Calculated properties

compound & space group & measured & method & average volume per atom [A^3/atom] \\
\hline
yttrium iron garnet (YIG) & - & volume = 11.85 Å³/atom (diffraction) & BEEF-vdW & 12.2 \\
(NH4)6Sb4(SO4)3F12 & P3 & - & DFT (LDA) & 9.6 \\
antifluorite sodium sulfide & Fm3̄m, #225 & volume = 23.39 Å³/atom (diffraction) & revPBE & 24.7 \\
rubidium carbonate (Rb₂CO₃) & P2₁/c, #14 & volume = 17.98 Å³/atom (diffraction) & optB88-vdW & 17.6 \\
GaS₉SbSm₄ & Aea2, #41 & volume = 22.52 Å³/atom (293 K, diffraction) & rVV10 & 23.5 \\
orthorhombic CaZrO3 & Pnma & volume = 12.87 Å³/atom (diffraction) & DFT-PBE & 13.1 \\
HoIr & Pm-3m & volume = 19.36 Å³/atom (diffraction) & BEEF-vdW & 20.0 \\
K & Im-3m & volume = 75.62 Å³/atom (diffraction) & DFT-r2SCAN & 76.4 \\